DFT results

Crystal; Symmetry; System; Functional; Remark; Result; experimental value
KRhSeS; C2/m; -; HSE; -; "average nearest-neighbor distance around Se (CN = 3) 2.498 Å; average nearest-neighbor distance around S (CN = 3) 2.421 Å"; -
monoclinic B₅As₃Sb₂ (1 0 0) surface; C2, no. 5; film thickness 11.7 Å; r²SCAN; -; ionization potential 5.42 eV; -
monoclinic CdHgZn₃Te₅ (cadmium mercury zinc telluride); Cm, no. 8; (0 1 0) facet, film thickness 8.8 Å; HSE12s; -; electron affinity χ 3.49 eV; -
monoclinic Ge₂Si₃ (1 0 0) surface; C2/c, no. 15; 8.7-Å-thick slab passivated with hydrogen; LAK; -; theoretical band-gap energy 2.13 eV; -
monoclinic Nb₄MoGe₃ (niobium molybdenum germanide); C2/c, no. 15; neutral Ge on the Mo site, supercell size: 32 atoms, reference: pure elements; GGA-PBEsol; -; energy of formation 1.08 eV; -
NiCu2Al; I4/mmm; (100) surface, 5.3 Å film; AM05; -; mean density of states in a window of roughly ±0.2 eV centred on E_F 0.442 states/eV per atom; -
tetragonal Ru-Rh-Pt compound RuRh₂Pt (1 0 0) surface; I4/mmm, no. 139; film thickness 9.5 Å; r²SCAN; -; theoretical band-gap energy 0.00 eV; -
rhombohedral niobium sesquioxide (Nb₂O₃); R3̄, no. 148; -; HSE; -; theoretical direct band gap 0.733 eV; -
monoclinic Hg₂Zn₂STe₃ (0 1 0) surface; Cm, no. 8; film thickness 10.8 Å; HSE; -; "mean NN distance 2.535 Å; distance between the top and bottom atomic planes of the slab 9.508 Å; minimum nearest-neighbour distance 2.267 Å"; -
cubic Ti-Nb-V compound TiNb₂V (1 1 0) surface; F4̄3m, no. 216; film thickness 9.0 Å; r²SCAN; -; specific surface energy 1.83 J/m^2; -
Heusler VCo₂Ga; -; -; GGA-PBEsol; -; "mean density of states in a window of roughly ±0.4 eV centred on E_F 0.710 states/eV per atom; degree of spin polarisation around E_F 44.22 %; largest local magnetic moment (spin contribution) 0.913 Bohr magnetons"; -
In2Al2N3P; P3m1; (11-20) surface, 8.5 Å film; GGA-PBEsol; -; electron affinity χ 4.28 eV; -
ZrS; P4/nmm; -; r²SCAN; -; "lattice constant a 3.601 Å; lattice parameter c 5.554 Å; volumetric mass density 5.685 g/cm3; mean NN distance 2.619 Å; minimum nearest-neighbour distance 2.619 Å"; a = 3.55, c = 6.31 Å (diffraction)
monoclinic H₂MnSeO₅; C2/c, no. 15; -; PBEsol+DMFT; not the ground state; "largest long-lived d-shell local moment in the paramagnetic state 4.846 Bohr magnetons; largest unscreened (instantaneous) d-shell local moment 4.862 Bohr magnetons"; -
Ti3Si; Pm-3n; neutral Ti vacancy, 32-atom cell; GGA-PBEsol; -; mean density of states in a window of roughly ±0.4 eV centred on E_F 1.326 states/eV per atom; -
monoclinic ZnTaVO₆ (zinc tantalum vanadium oxide); Cm, no. 8; -; EV93; -; theoretical band-gap energy 2.23 eV; -